Task: estimate the DFT-HSE06 result for ScPt2Zn (P4/mmm, No. 123) (remark: doubtful: it includes the strain energy of another functional's geometry).
Answer: heat of formation -1.12 eV per atom

Task: estimate the MS-B86bl result for Y3ZnGa2 (I4/mmm) (I4/mmm order with 67% unlike pairs) (remark: doubtful: it includes the strain energy of another functional's geometry).
Answer: heat of formation -0.57 eV per atom

Task: estimate the MACE-MPA-0 (machine-learned potential) result for NiAgCu2 (P2/m, No. 10).
Answer: heat of formation 0.15 eV per atom

Task: estimate the optB88-vdW result for SnSi5 (P2/c, No. 13) (remark: doubtful: it includes the strain energy of another functional's geometry).
Answer: heat of formation 0.11 eV per atom

Task: estimate the DFT (LDA) result for Ba3MgTa2S9 (P-3m1, No. 164) (remark: doubtful: it includes the strain energy of another functional's geometry).
Answer: heat of formation -1.63 eV per atom

Task: estimate the PET-MAD-S 1.6 (machine-learned potential) result for TiWAlC (P-6m2, No. 187).
Answer: heat of formation -0.51 eV per atom

Q: What does SG4 give for InBiSe2 (C2/c) (remark: doubtful: it includes the strain energy of another functional's geometry)?
A: The heat of formation is -0.30 eV per atom.

Q: What does r2SCAN+rVV10 give for ZrMoSe2Te2 (P2/m, No. 10)?
A: The heat of formation is -0.77 eV per atom.

Task: estimate the DFT-PBEsol result for Ag5Si2 (P-1, No. 2).
Answer: heat of formation 0.15 eV per atom

Task: estimate the AM05 result for Nb7Sn (I4/mmm).
Answer: heat of formation -0.05 eV per atom

Task: estimate the DFT (LDA) result for C7H6IN3O4S2 (P1, No. 1) (remark: doubtful: it includes the strain energy of another functional's geometry).
Answer: heat of formation -0.44 eV per atom

Q: What does DFT-PBEsol give for MnCo2Al (P4/mmm, No. 123)?
A: The heat of formation is -0.33 eV per atom.
When MnCo2Al (alloy, Pm-3m) is measured, the formation enthalpy is -110.4 kJ/mol (298 K, high-temperature direct synthesis calorimetry).

Task: estimate the DFT-PBEsol result for Au3Ag2Zn (Cmmm, No. 65).
Answer: heat of formation -0.12 eV per atom

Task: estimate the DFT-r2SCAN result for TaW2Mo8 (C2/m, No. 12).
Answer: heat of formation -0.06 eV per atom

Q: What does AM05 give for VGe2 (Fddd) (remark: doubtful: it includes the strain energy of another functional's geometry)?
A: The heat of formation is -0.23 eV per atom.

Q: What does RPA@r2SCAN give for Ti5W (Amm2)?
A: The heat of formation is 0.09 eV per atom.

Task: estimate the MACE-MPA-0 (machine-learned potential) result for IrPdGe2Si2 (R-3m, No. 166).
Answer: heat of formation -0.23 eV per atom

Q: What does DFT-r2SCAN give for Ti3Pd3Ge2Si (Imm2)?
A: The heat of formation is -0.69 eV per atom.

Task: estimate the MS-B86bl result for CaCoPt2Ga4 (R-3m, No. 166) (remark: doubtful: it includes the strain energy of another functional's geometry).
Answer: heat of formation -0.60 eV per atom

Q: What does DFT (LDA) give for YInIr2O7 (Imma, No. 74) (remark: doubtful: it includes the strain energy of another functional's geometry)?
A: The heat of formation is -2.00 eV per atom.

Task: estimate the DFT-HSE06 result for cadmium iron oxide (Imma, No. 74).
Answer: heat of formation -1.48 eV per atom
In experiments on CdFe2O4 (Fd-3m), the formation enthalpy is -1069.8 kJ/mol.

Task: estimate the DFT-PBEsol result for CdRhH6 (R-3, No. 148).
Answer: heat of formation 0.22 eV per atom

Task: estimate the r2SCAN+rVV10 result for Fe2Rh5Si (Pbam, No. 55).
Answer: heat of formation -0.40 eV per atom

Task: estimate the DFT-r2SCAN result for W7Ni (I4/mmm, No. 139).
Answer: heat of formation 0.16 eV per atom

Task: estimate the DFT (LDA) result for PuGa2 (P6/mmm, No. 191) (remark: doubtful: it relaxed to a cell whose proportions differ from the given one's by over 8%).
Answer: heat of formation -0.45 eV per atom
When PuGa2 (P6/mmm) is measured, the formation enthalpy is -189.9 kJ/mol (solution calorimetry).

Task: estimate the optPBE-vdW result for PbHg2ZnTe4 (R3m, No. 160) (remark: doubtful: it includes the strain energy of another functional's geometry).
Answer: heat of formation -0.12 eV per atom

Task: estimate the mBEEF result for CsKLiSb (P21/m, No. 11).
Answer: heat of formation -0.56 eV per atom

Q: What does SCAN give for Ag2ZnSiO4 (I-4, No. 82) (remark: doubtful: it includes the strain energy of another functional's geometry)?
A: The heat of formation is -1.63 eV per atom.

Task: estimate the AM05 result for Hf3TiC3N (Amm2, No. 38) (remark: doubtful: it includes the strain energy of another functional's geometry).
Answer: heat of formation -1.28 eV per atom

Task: estimate the mBEEF result for Pt10CoNi (P2/m, No. 10) (remark: not the ground state; doubtful: it includes the strain energy of another functional's geometry).
Answer: heat of formation -0.05 eV per atom

Q: What does OFR2 give for InAlPSb (R3m)?
A: The heat of formation is -0.23 eV per atom.

Task: estimate the MACE-MPA-0 (machine-learned potential) result for InGaB4 (Immm, No. 71) (remark: doubtful: it relaxed to a cell whose proportions differ from the given one's by over 8%).
Answer: heat of formation 0.47 eV per atom